h-lutetium manganite [P63cm] by HSE06+D3 → calculated VBM–CBM gap 2.72 eV; vs lab value: band gap 1.1 eV (single crystal, onset of optical conductivity)
CrF3 (chromic fluoride) [R-3c] by PBEsol → calculated VBM–CBM gap 1.64 eV
SrMgF4 (strontium magnesium tetrafluoride) [P21], at the r2SCAN geometry by DD-RSH-CAM with spin-orbit coupling → calculated VBM–CBM gap 13.36 eV
GaP (gallium monophosphide), at the r2SCAN geometry by G0W0 from r2SCAN → calculated VBM–CBM gap 2.47 eV; vs lab value: band gap 2.26 eV (cubic, 300 K)
F6GdK3 [P21/c] by optB86b-vdW → calculated VBM–CBM gap 4.60 eV
Tl3PS4 (thallium tetrathiophosphate) [Pnma], based on the r²SCAN-rVV10 crystal structure by TASK → calculated VBM–CBM gap 3.05 eV; vs lab value: band gap 2.0 eV (from S K emission and absorption edges, error 0.2 eV, X-ray emission and absorption)
Bi2Cl3Cs3I6 [P-3m1], based on the r²SCAN-rVV10 crystal structure by LAK → calculated VBM–CBM gap 2.41 eV; vs lab value: optical gap 2.07 eV
WOCl4 [I4] by LDA → calculated VBM–CBM gap 1.80 eV